Simulation summary

DFT (LDA) predicts that Ga5PAs4 (R3m) has a mean electron effective mass of 0.03 electron masses.
DFT-r2SCAN predicts that MgO (Fm-3m) (+1.2% biaxial strain in the (111) plane) has a computed band gap of 5.01 eV. In experiments on unstrained MgO (Fm-3m), the band gap is 7.8 eV.
DFT-PBEsol predicts that CoNiCuIn (F-43m) (on the lattice of CoNiCuAl) has a net magnetic moment of 0.00 μB per atom.
revTPSS predicts that LaRu3Si2 (P6/mmm) has a formation energy of -0.65 eV per atom.